DFT results

According to PBEsol, RaS2Sr (R-3m, #166) has an εs of 13.3.
At the r2SCAN level, Cu2S3SeSiSr (P1, #1) (+0.8% isotropic strain within the (001) plane) shows an εs of 10.5.
According to r2SCAN, As2MgSr2 (Cmc2_1, #36) has an εs of 14.1.
At the PBEsol level, BeTe2Zn (P-4m2, #115) (uniaxially strained by +1.6% along [110], zero transverse strain) shows an εs of 10.2.
At the PBEsol level, LuO4Ta (I4_1/a, #88) shows an εs of 26.1. Experiment gives LuO4Ta (M'-type fergusonite, P2/a, P2/c) a static permittivity of 16.2 (ceramic, 300 K, infrared reflectivity fit).
At the r2SCAN level, Sc2SeS2 (Pm) shows an εs of 16.5.
At the PBEsol level, K3Ta2BiO9 (P-3m1) shows an εs of 44.8.
At the PBEsol level, BaCCaF2O3 (P6_3/mmc, #194) shows an εs of 25.0.
At the PBEsol level, Br3In2K (Immm, #71) shows an εs of 21.7.
According to r²SCAN+D4, CsCl-type KH (Pm-3m) (-1.2% biaxial strain in the (001) plane) has an εs of 9.0.
At the PBEsol level, NaNb3O8 (C2/c, #15) shows an εs of 26.4.
According to PBEsol, Ba2Zn2OSe2F2 (I4/mmm) has an εs of 23.7.
According to r2SCAN, KAg2YCl6 (R-3) has an εs of 6.6.
According to r2SCAN, MgY2SnN4 (I-42m) has an εs of 10.7.
According to r2SCAN, SrMg4O5 (C2/m) has an εs of 12.0.
According to r2SCAN, CaO8SrW2 (I-4, #82) has an εs of 9.7.
According to PBEsol, Ra3SrSe4 (Cmmm) (on the lattice of Ra3SrS4) has an εs of 12.4.
At the PBEsol+D4 level, CsCl2 (I4/mmm) shows an εs of 9.1.
At the r2SCAN level, Ca3SiO5 (P-43m) shows an εs of 10.3.
At the r2SCAN level, Pb3O4 (Pbam) shows an εs of 22.8. When Pb3O4 (P42/mbc) is measured, the static permittivity is 17.8.
According to PBEsol, BrCl5GaGeK (P1, #1) has an εs of 13.8.
At the PBEsol level, KNaTiF6 (P312) (+2% biaxial strain in the (10-10) plane) shows an εs of 6.0.
According to r2SCAN, tolovkite (IrSSb) has an εs of 18.8.
According to PBEsol, AlGa2N4Y (Pm, #6) has an εs of 12.0.